Calculated properties

MoSSe, sheet, +1.5% uniaxial strain in its plane, at right angles to a shortest lattice vector, other dimensions held / PBEsol (remark: doubtful) / electron affinity 4.48 eV
trigonal Cd₅ZnS₆ [P3m1], biaxially strained by -1% in the (0001) plane / PBEsol (remark: doubtful) / mean electronic relative permittivity 6.265 / long-wavelength refractive index (mean over directions) 2.503
hexagonal AlBNAs [P6̄m2] / PBE+D3(BJ) / elastic constant C33 37.24 GPa / elastic constant C44 8.59 GPa / Poisson's ratio (Hill average) 0.260
tetragonal Ba₂HfZrO₆ [P4/mmm] / PET-MAD-S 1.6 (machine-learned potential) / volume 14.7 Å³/atom
rorisite (CaFCl) [P4/nmm] / PBE / volume 17.5 Å³/atom; vs experiment: volume 17.23 Å³/atom (diffraction)
orthorhombic In₂TeO₃ [Pma2] / rVV10 / volume 21.7 Å³/atom
trigonal GaAl₂N₃ [P3m1], shear strain of +1.5% between the [112̄0] and [11̄00] directions / PBEsol / static dielectric constant 9.0
Ti2SSe3, sheet, +0.75% uniaxial strain in its plane, at right angles to a shortest lattice vector / r2SCAN / work function 5.42 eV
orthorhombic W₃MoTe₈ [Pmm2] / rev-vdW-DF2 / longest distance from Mo to its first shell of neighbours 2.734 Å
orthorhombic Sb₂CoAlO₆ [Pmm2] / rev-vdW-DF2 / net magnetic moment 0.40 μB/atom
triclinic AuO₂F₆ [P1̄], biaxially strained by +4.5% in the (001) plane / r²SCAN+D3(BJ) / energy relative to the unstrained cell 2.460 meV/atom / mean in-plane stress, positive in tension 0.383 GPa
orthorhombic KMnF₅ [Cmce] / PBE+U / lattice constant a 11.41 Å / lattice constant b 9.016 Å / lattice constant c 9.169 Å
In3NPAs [P3m1] / PBEsol / formation energy 0.04 eV/atom
tetragonal Ta₃Mo [P4/mmm] / LDA / lowest optical phonon at the zone centre (negative if imaginary) 129.0 cm⁻¹
ZnSnAs2 [R3m] / LDA (remark: doubtful) / density of states within about 0.2 eV of the Fermi level 0.068 states/eV per atom
Zr3Ta5C8 [R-3m] / MACE-MPA-0 (machine-learned potential) (remark: without LO-TO splitting) / highest zone-center phonon frequency 686 cm-1
tetragonal Sr₂TiSnO₆ [I4/m] / SevenNet-l3i5+D3(BJ) (machine-learned potential) / formation energy -2.79 eV/atom
monoclinic HfSSe [P2₁/m], +1.6% [001] uniaxial strain / PBE+D3(BJ) / lattice constant a 5.954 Å / lattice constant b 3.650 Å / lattice constant c 6.425 Å / density 6.888 g/cm³ / mean distance to the nearest neighbour 2.579 Å / shortest distance from Hf to its first shell of neighbours 2.531 Å
rutile TiO2 [P42/mnm] / LDA / calculated band gap 1.85 eV; vs experiment: band gap 3.0 eV (rutile, bulk)
cubic AgCu₂Bi [F4̄3m] / RPBE (remark: doubtful: it includes the strain energy of another functional's geometry) / formation energy 0.33 eV/atom
PtSnS [P213] / HSE06@PBE / calculated smallest direct gap 1.295 eV
HfZrSeS₃O₂, two-dimensional crystal, -1% equibiaxial in-plane strain / PBEsol / mean electron effective mass 0.82 m_e
KNaAl2Te4 [I422] / r2SCAN / mean electron effective mass 0.34 m_e
cubic Ba₂ZrRuO₆ [Fm3̄m], at the lattice parameters of Ba₂TiRuO₆ / HSE06 / calculated band gap 0.00 eV
monoclinic LaAsTe₃ [P2₁/m], under uniaxial strain of +3% in the [100] direction, other dimensions fixed / PBE / mean distance to the nearest neighbour 2.784 Å / shortest distance from As to its first shell of neighbours 2.646 Å / longest distance from As to its first shell of neighbours 2.675 Å
orthorhombic VTaGe₂ [Pmm2] / PBEsol / volume 15.3 Å³/atom
tetragonal Ta₃SbS₁₀ [P4mm] / PBE / volume 38.7 Å³/atom
GeTiO3 [Pm-3m] / HSE06 / calculated band gap 3.17 eV
rhombohedral ZrSn₂N₄ [R3m] / PBEsol / calculated smallest direct gap 0.991 eV
trigonal Au₂BiGaO₄ [P3̄m1] / vdW-DF-cx (remark: doubtful: it includes the strain energy of another functional's geometry) / formation energy -0.89 eV/atom
InScO3 [R32] / SevenNet-l3i5 (machine-learned potential) / formation energy -2.53 eV/atom
monoclinic Y₂TaNbO₈ [C2] / SevenNet-l3i5 (machine-learned potential) (remark: without LO-TO splitting) / highest zone-center phonon frequency 786 cm-1